{"compound": "CuAl5 intermetallic", "space_group": "I4/mcm", "method": "SG4", "density of states within about 0.4 eV of the Fermi energy [states/eV per atom]": 0.345}
{"compound": "HfTiZnIn", "space_group": "P4mm", "method": "DFT-LDA", "enthalpy of formation [eV per atom]": -0.23}
{"compound": "CaZrO3", "space_group": "R3c", "method": "PET-OMAD-S (machine-learned potential)", "single-crystal elastic constant C44 [GPa]": 73.94, "Poisson's ratio from the Hill-averaged bulk and shear moduli": 0.289, "polycrystalline longitudinal elastic wave velocity vl [km s⁻¹]": 7.276, "polycrystalline shear wave velocity [km s⁻¹]": 3.960, "Debye temperature derived from elastic moduli [K]": 558.9}
{"compound": "vanadium tantalum silicide VTaSi", "space_group": "P4/nmm", "method": "PBEsol+SOC", "density of states within about 0.2 eV of the Fermi energy [states/eV per atom]": 0.782}
{"compound": "AgAlSiO4", "space_group": "I-4", "method": "r²SCAN", "enthalpy of formation [eV per atom]": -2.54}
{"compound": "hafnium zirconium tin sulfide HfZrSn2S8", "space_group": "I-4m2", "method": "GAM", "calculated band gap Eg [eV]": 1.19}
{"compound": "Zn5S3Te2", "space_group": "R3m", "method": "r²SCAN", "lowest zone-center optical phonon frequency (negative if imaginary) [1/cm]": 35.09, "average κL at 300 K [W/(m·K)]": 8.236, "in-plane (⊥ c) lattice thermal conductivity at 300 K [W/(m·K)]": 9.389, "direction-averaged lattice contribution to the thermal conductivity at 300 K with every element isotopically pure [W/(m·K)]": 8.488}
{"compound": "barium calcium tungsten oxide BaCaW2O8", "space_group": "I-4", "method": "PET-OMAD-S (machine-learned potential)", "VRH shear modulus G [GPa]": 26.99, "isotropic Young's modulus in the Voigt–Reuss–Hill (VRH) scheme [GPa]": 71.61, "highest Γ-point phonon frequency of the simulation cell [1/cm]": 911.9, "BaWO4–CaWO4 mixing energy (I41/a endmembers as reference) [meV/atom]": 32.43, "Poisson's ratio from the Hill-averaged bulk and shear moduli": 0.327, "polycrystalline longitudinal elastic wave velocity vl [km s⁻¹]": 4.067}
{"compound": "YPd6Si", "space_group": "P4/mmm", "method": "GGA-PBEsol", "cell volume per atom [Å3/atom]": 15.3}
{"compound": "cadmium zinc sulfide CdZn3S4", "space_group": "P-4m2", "method": "GGA-PBEsol", "remark": "without LO-TO splitting", "highest-frequency Γ mode without LO–TO splitting [1/cm]": 324}
{"compound": "AlB4N5", "space_group": "Imm2", "system": "(001) plane strained biaxially by +1%", "method": "PET-OMat-S+D3(BJ) (machine-learned potential)", "cell volume per atom [Å3/atom]": 6.8}
{"compound": "scandium nickel gallium germanide Sc3NiGa3Ge2", "space_group": "P-62m", "method": "GGA-PBEsol", "density of states within about 0.2 eV of the Fermi energy [states/eV per atom]": 0.530, "VRH shear modulus G [GPa]": 58.91, "isotropic Young's modulus in the Voigt–Reuss–Hill (VRH) scheme [GPa]": 148.2, "single-crystal elastic constant C11 [GPa]": 157.8, "single-crystal elastic constant C12 [GPa]": 79.24, "single-crystal elastic constant C13 [GPa]": 63.82}
{"compound": "Rb2K2Sr3CaSb4", "space_group": "Fmm2", "method": "r²SCAN", "direction-averaged hole mass mh (harmonic mean) [m_0]": 1.058, "highest Γ-point phonon frequency of the simulation cell [1/cm]": 186.6, "RbKCa2Sb2–RbKSr2Sb2 mixing energy (P4mm endmembers as reference) [meV/atom]": 2.925}
{"compound": "Al3P2As", "space_group": "I-4m2", "method": "GGA-PBEsol", "bulk modulus [GPa]": 82}
{"compound": "SbGa2B2P5", "space_group": "R3m", "system": "at a pressure of 1.5 GPa", "method": "vdW-DF3-opt1", "density of states within about 0.2 eV of the Fermi energy [states/eV per atom]": 0.243}
{"compound": "SnHgZn3S3Te2", "space_group": "Cm", "method": "HSE", "enthalpy of formation [eV per atom]": -0.50}
{"compound": "Pt4Au intermetallic", "space_group": "R-3m", "method": "r²SCAN", "cell volume per atom [Å3/atom]": 15.7}
{"compound": "Al6PAs5", "space_group": "P-4m2", "method": "PBEsol+D3", "remark": "doubtful: it includes the strain energy of another functional's geometry", "enthalpy of formation [eV per atom]": -0.45}
{"compound": "Au2SiSe3", "space_group": "Cc", "method": "r²SCAN", "enthalpy of formation [eV per atom]": -0.21}
{"compound": "SO3", "space_group": "P21/c", "system": "+2% biaxial strain in the (010) plane", "method": "r2SCAN+D3(BJ)", "strain energy [meV/atom]": 0.837, "average in-plane normal stress (+ tensile, − compressive) [GPa]": 0.492}
{"compound": "potassium sodium lithium arsenide KNaLiAs", "space_group": "R3m", "method": "HSE", "calculated band gap Eg [eV]": 0.54}
{"compound": "magnesium mercury sulfide MgHgS2", "space_group": "Pmc21", "method": "PET-OMAD-S (machine-learned potential)", "remark": "without LO-TO splitting", "highest-frequency Γ mode without LO–TO splitting [1/cm]": 346}
{"compound": "chalcopyrite beryllium silicon nitride", "space_group": "I-42d", "lab value": "BeSiN2 (Pna21): volume = 8.36 Å³/atom (diffraction)", "method": "r²SCAN", "cell volume per atom [Å3/atom]": 8.3}
{"compound": "ZrTe2 (zirconium ditelluride)", "space_group": "R-3m", "method": "rVV10", "density of states within about 0.2 eV of the Fermi energy [states/eV per atom]": 0.302, "mean carrier speed at the Fermi energy [10⁵ m/s]": 4.516}
{"compound": "lithium scandium niobium oxide LiSc2NbO6", "space_group": "R3", "method": "MACE-MPA-0 (machine-learned potential)", "remark": "without LO-TO splitting", "highest-frequency Γ mode without LO–TO splitting [1/cm]": 705}
{"compound": "MgBeSn2As4", "space_group": "I-4", "method": "rSCAN", "remark": "doubtful", "electron band mass [m_0]": 0.09}
{"compound": "NbAsO5 (niobium oxide arsenate)", "space_group": "P4/n", "method": "PET-OMat-S (machine-learned potential)", "cell volume per atom [Å3/atom]": 13.4}
{"compound": "SrSnP2O8", "space_group": "P-3", "method": "HISS+SOC", "bulk modulus [GPa]": 51}
{"compound": "HfTiNS", "space_group": "P63mc", "method": "GGA-PBEsol", "lowest zone-center optical phonon frequency (negative if imaginary) [1/cm]": 88.76, "phonon resistivity ρph perpendicular to c at T = 300 K [uOhm cm]": 17.84, "c-axis ρe-ph at 300 K [uOhm cm]": 31.23, "electron-phonon interaction constant lambda": 0.457, "electron mean free path λ (300 K) [nm]": 5.763}
{"compound": "SnGeSi6", "space_group": "R3m", "method": "AM05", "enthalpy of formation [eV per atom]": 0.07}
{"compound": "Pb6Bi3IBr2", "space_group": "C2/m", "method": "SevenNet-l3i5 (machine-learned potential)", "enthalpy of formation [eV per atom]": -0.32}
{"compound": "MoS3 (molybdenum trisulfide)", "space_group": "Imma", "system": "ε_biax = +2% in the (001) plane, all other strains zero", "method": "GFN1-xTB (tight binding)", "lowest zone-center optical phonon frequency (negative if imaginary) [1/cm]": -33.19}